Within PBEsol, ordered Sn₀.₁Si₀.₄Ge₀.₅ in Cm (-2% [001] uniaxial strain) is found to have a volume of 22 Å³/atom. Within LDA, Rb2AgSbCl6 in Fm-3m (-1.2% biaxial strain in the (111) plane) is found to have a mean electron effective mass of 0.35 m_e. Within PET-OMAD-S (machine-learned potential), Ga₃AlPAs₃ in Amm2 (+0.8% [010] uniaxial strain) is found to have an energy relative to the unstrained cell of 0.446 meV/atom and a uniaxial stress, positive in tension of 0.811 GPa. TiSiC₂ in P6₃mc was studied in PET-OMat-S (machine-learned potential) (remark: without LO-TO splitting), where its highest zone-center phonon frequency equals 780 cm-1. Mg₂ZrGeO₆ in R3 was studied in PBE0@PBE, where its calculated band gap equals 6.6 eV. Within LDA, Se in C2/m (remark: doubtful: it includes the strain energy of another functional's geometry) is found to have an energy relative to the P3121 structure of 73.01 meV/atom. Within PBE, cubic ZrO₂ is found to have a lowest optical phonon at the zone centre (negative if imaginary) of 219.2 cm⁻¹. TaNiSi₂ in I4/mmm (external pressure of 2.5 GPa) was studied in PBEsol, where its change in volume equals -1.220 %. Within B3LYP, MgTiO3 in R3m is found to have a calculated smallest direct gap of 5.103 eV. In the lab, MgTiO3 (R-3) shows a band gap of 3.7 eV (298 K). TiSnS2Se2 in Pm (on the lattice of ZrSnS2Se2) was studied in LDA, where its density of states within about 0.2 eV of the Fermi level equals 0.302 states/eV per atom. Within SevenNet-0 (machine-learned potential), hcp Sn in P63/mmc is found to have a shear modulus (Hill average) of 3.05 GPa, a Young's modulus (Hill average) of 8.97 GPa, an energy relative to the I4/mmm structure of -11.74 meV/atom, a Poisson's ratio (Hill average) of 0.469, a longitudinal speed of sound in a polycrystal of 2.721 km/s and a transverse speed of sound in a polycrystal of 0.658 km/s. In experiments on Sn (I41/amd), the shear modulus is 18.4 GPa (cast) and the transverse speed of sound is 1.67 km/s (polycrystal, 295 K). In experiments on Sn (beta (white tin), I41/amd), the Poisson's ratio is 0.33. In experiments on Sn (white, I41/amd), the longitudinal speed of sound is 3.3 km/s (298 K). In experiments on Sn (β, I41/amd), the Young's modulus is 54 GPa. Within MACE-MPA-0 (machine-learned potential), GaAlO₃ in Cm (+2% biaxial strain in (001), no Poisson relaxation) is found to have an energy relative to the unstrained cell of 10.03 meV/atom and a mean in-plane stress, positive in tension of 7.511 GPa. Within LDA, ordered W₀.₅Mo₀.₅ in Cmmm (biaxially strained by -2% in the (001) plane) (remark: doubtful: the k-mesh, or the interpolation on it, may be too coarse) is found to have a density of states within about 0.2 eV of the Fermi level of 0.565 states/eV per atom. Within PBE, TiNbVN₃ in P3m1 is found to have a density of states within about 0.2 eV of the Fermi level of 0.445 states/eV per atom. PtPdSi in F-43m (-3% [001] uniaxial strain) was studied in LDA, where its volume equals 15 Å³/atom. hcp Ag in P6₃/mmc was studied in PET-OMat-S (machine-learned potential) (remark: without LO-TO splitting), where its highest zone-center phonon frequency equals 158 cm-1. Within PBEsol, Cd2PtZn in P4/mmm (-1.2% biaxial strain in the (001) plane) is found to have a density of states within about 0.2 eV of the Fermi level of 0.343 states/eV per atom, a mean Fermi velocity of 9.666 10⁵ m/s and a mean in-plane stress, positive in tension of -1.449 GPa. Within rev-vdW-DF2, ScHfNi₄ in F-43m is found to have a density of states within about 0.2 eV of the Fermi level of 0.669 states/eV per atom. Al4TeSe2S in P3m1 (+0.75% shear strain between [1-100] and [11-20]) was studied in PET-MAD-S 1.6+D3(BJ) (machine-learned potential), where its energy relative to the unstrained cell equals 0.103 meV/atom and its shear stress equals 0.215 GPa. Within PBE, perovskite KCoF3 in Pm-3m (remark: not the ground state) is found to have a volume of 14 Å³/atom. Measurements on it find a volume of 13.49 Å³/atom (diffraction). Mo₂Al₃ in I4/mmm was studied in PET-MAD-S 1.6 (machine-learned potential), where its bulk modulus equals 142 GPa. L12 ScGa3 in Pm-3m was studied in PET-OMat-S (machine-learned potential), where its lowest optical phonon at the zone centre (negative if imaginary) equals 122.6 cm⁻¹. Pt₃Ag in Cmmm was studied in PBE (remark: doubtful), where its mean Fermi velocity equals 4.626 10⁵ m/s. Within PET-OMat-S (machine-learned potential), Tl₃ClBr₂ in P-6m2 is found to have a lowest optical phonon at the zone centre (negative if imaginary) of 18.14 cm⁻¹.